Calculated properties

| crystal | symmetry | system | functional | remark | result | measured |
|---|---|---|---|---|---|---|
| Cd2MgHg2ZnS6 | Cm | -2% biaxial strain in the (001) plane | DD-RSH-CAM | - | calculated direct band gap 2.297 eV | - |
| cubic AlSb | - | +1.5% biaxial strain in the (110) plane, other dimensions held | PBEsol | - | calculated direct band gap 1.145 eV | unstrained AlSb (F-43m): smallest direct gap = 2.3 eV (300 K) |
| AlB3N4 | P-4m2 | - | DD-RSH-CAM | - | calculated direct band gap 5.763 eV | - |
| HfZrS2Se2 | Cm | +1% uniaxial strain along [010] | HSE06+D3 | - | calculated direct band gap 1.415 eV; strain energy 0.859 meV atom⁻¹; uniaxial stress (tension positive) 1.205 GPa | - |
| Ba2MgCdZn2Se6 | C2/m | +1.6% biaxial strain in the (010) plane | HSE06 | - | calculated direct band gap 2.859 eV | - |
| InGa5P6 | P31m | on the lattice of InGa5As6 | AM05 | - | calculated direct band gap 0.672 eV | - |
| P2Se5 | Fdd2 | - | HSE06 | - | calculated direct band gap 2.791 eV | - |
| 3R-MoS2 | R3m | - | PBE0 | - | calculated direct band gap 2.813 eV | - |
| NaZnTeH | R-3m | - | TASK | - | calculated direct band gap 3.733 eV | - |
| MgCd3Zn3Se7 | R3m | - | revM11 | doubtful: the k-mesh, or the interpolation on it, may be too coarse | calculated direct band gap 10.24 eV | - |
| RbKCl2 | R-3m | - | HSE06 | - | calculated direct band gap 6.288 eV | - |
| ZrGe2C3 | Imm2 | on the lattice of ZrSi2C3 | GW (G₀W₀@r²SCAN) | - | calculated direct band gap 1.059 eV | - |
| LiAgGa2S4 | I-4 | - | HSE06 | - | calculated direct band gap 3.213 eV | - |
| NaLa2TaO6 | P21/c | - | r2SCAN | - | calculated direct band gap 4.639 eV | - |
| SeOF2 | Pca21 | at 2 GPa | HSE06+D3(BJ) | - | calculated direct band gap 5.293 eV | - |
| Zn2STe | P3m1 | +3% uniaxial strain along [0001] | sX-LDA | - | calculated direct band gap 0.778 eV | - |
| BaZnO2 | Cmcm | +2% biaxial strain in the (010) plane | HSE06 | - | calculated direct band gap 3.767 eV; strain energy 6.535 meV atom⁻¹; mean biaxial stress (tension positive) 3.323 GPa | - |
| Cd3ZnO4 | Cmmm | - | rMGGAC | - | calculated direct band gap 0.216 eV | Cd3ZnO4 (alloy, Fm-3m): optical gap = 2.8 eV |
| ScBiSe3 | P21/m | - | HSE06 | - | calculated direct band gap 1.864 eV | - |
| LiYSe2 | R-3m | on the lattice of LiYS2 | PBEsol | - | calculated direct band gap 2.259 eV | - |
| ScBi2O4Br | P4/mmm | - | LAK | - | calculated direct band gap 2.591 eV | - |
| CsSrCO3F | P-6m2 | - | HSEsol | - | calculated direct band gap 5.908 eV | - |
| AuPS2 | Cm | +2.4% uniaxial strain along [001] | DD-RSH-CAM+SOC | - | calculated direct band gap 1.100 eV | - |
| chalcopyrite MgSiP2 | - | +3% uniaxial strain along [100] | LDA | - | calculated direct band gap 1.142 eV | unstrained MgSiP2 (chalcopyrite, I-42d): band gap = 2.03 eV (298 K, pseudodirect, E perpendicular to c, photoconductivity) |
| Li2Pb2S3 | C2/m | - | evGW@r²SCAN | - | calculated direct band gap 2.160 eV | - |
| InGa4P2As3 | R3m | -2.4% biaxial strain in the (0001) plane | PBEsol+D3(BJ) | - | calculated direct band gap 0.559 eV | - |
| Cs2InGaH4 | Amm2 | - | HSE06 | - | calculated direct band gap 1.567 eV | - |
| RbCdIrBr4Cl2 | C2 | - | optB88-vdW | - | calculated direct band gap 1.786 eV | - |
| BeZnTe2 | Pmn21 | -1.2% uniaxial strain along [001] | r²SCAN+D3(BJ)-ATM | - | calculated direct band gap 2.234 eV | - |
| ZnSe | R3m | - | r²SCAN0 | - | calculated direct band gap 3.460 eV | ZnSe (F-43m): band gap = 2.8 eV (bulk) |
| Li2BaO2 | P-3m1 | - | PBEsol | - | calculated direct band gap 3.256 eV | - |
| MgZnO2 | P4/mmm | at 15 GPa | HSE06 | - | calculated direct band gap 5.264 eV | MgZnO2 (alloy, P63mc): band gap = 4.5 eV (film) |